With r²SCAN+rVV10, we obtain for MgHfN2 (I41/amd) a volume of 11.1 Å³/atom.

With DFT-r2SCAN, we obtain for the (001) surface of Cu2ZnSnSeS3 (Cm) a surface energy of 0.39 J/m2.

Calculations on FePt2 (I41/amd) with r²SCAN, from the optical spectrum yield a plasma energy of the free electrons of 4.30 eV.

Calculations on MgTiV(PO4)3 (R3c) (temperature: 300) with DFT-HSE06 (remark: without scattering by spins) yield a lattice thermal conductivity in its best direction at 300 K by the Boltzmann equation in HSE06 of 3.72 W/(m K), a mean lattice thermal conductivity with one isotope of each element at 300 K by the Boltzmann equation in HSE06 of 3.55 W/(m K), a lattice thermal conductivity along a at 300 K by the Boltzmann equation in HSE06 of 3.23 W/(m K), a lattice thermal conductivity along b at 300 K by the Boltzmann equation in HSE06 of 3.72 W/(m K) and a lattice thermal conductivity along c at 300 K by the Boltzmann equation in HSE06 of 3.40 W/(m K).

With r²SCAN+rVV10, we obtain for HfGeS3 (Pnma) a density of 5.02 g/cm³, an energy above competing phases of 5 meV/atom and a cohesive energy of 5.19 eV/atom.

Calculations on Nd2PbO (I-42d) (temperature: 300, grain: 20) with DFT-r2SCAN (remark: without scattering by electrons) yield a lattice thermal conductivity in its best direction at 300 K by the Boltzmann equation in r2SCAN of 0.90 W/(m K), a mean lattice thermal conductivity with one isotope of each element at 300 K by the Boltzmann equation in r2SCAN of 0.81 W/(m K), a lattice thermal conductivity along a at 300 K by the Boltzmann equation in r2SCAN of 0.90 W/(m K), a lattice thermal conductivity along b at 300 K by the Boltzmann equation in r2SCAN of 0.90 W/(m K) and a lattice thermal conductivity along c at 300 K by the Boltzmann equation in r2SCAN of 0.64 W/(m K).

In the lab, LaOS (Cmce) shows a volume of 19.43 Å³/atom (diffraction). Calculations on LaOS (Cmce) with DFT-r2SCAN yield a volume of 19.6 Å³/atom.

With DFT-PBEsol, we obtain for ZrTaC2 (R-3m) a logarithmic mean energy of the phonons that couple, with spin-orbit coupling of 32.7 meV, a London penetration depth without defects, with spin-orbit coupling of 40 nm, a coherence length without defects, with spin-orbit coupling of 256 nm, a spread of the superconducting gap over the Fermi surface, with spin-orbit coupling of 26 % and a product of λ and the phonons' mean square energy, with spin-orbit coupling of 1209 meV².

Calculations on ordered Ba4.5Ca1.5La2Fe4O15 (P1) with r²SCAN+U yield a lowest optical vibration at Γ of 48 cm⁻¹.

With r²SCANh, we obtain for ZnAlSbTe (Pmn21) a net magnetic moment of 0.00 μB/atom.

Calculations on CdGa4Sb4S (R3m) with DFT-HSE06 yield a lattice thermal conductivity along a at 300 K by the Boltzmann equation in HSE06 of 13.03 W/(m K), a lattice thermal conductivity along b at 300 K by the Boltzmann equation in HSE06 of 13.03 W/(m K), a lattice thermal conductivity along c at 300 K by the Boltzmann equation in HSE06 of 8.94 W/(m K), a free path beyond which half of the heat is carried at 300 K by the Boltzmann equation in HSE06 of 150.0 nm, a mean lattice thermal conductivity with one isotope of each element at 300 K by the Boltzmann equation in HSE06 of 11.86 W/(m K) and a share of the heat-carrying phonons' scattering that is by four-phonon collisions at 300 K by the Boltzmann equation in HSE06 of 15.0 %.

Calculations on Ra3WO6 (Fm-3m) with DFT-r2SCAN yield an electronic permittivity by r2SCAN of 4.21.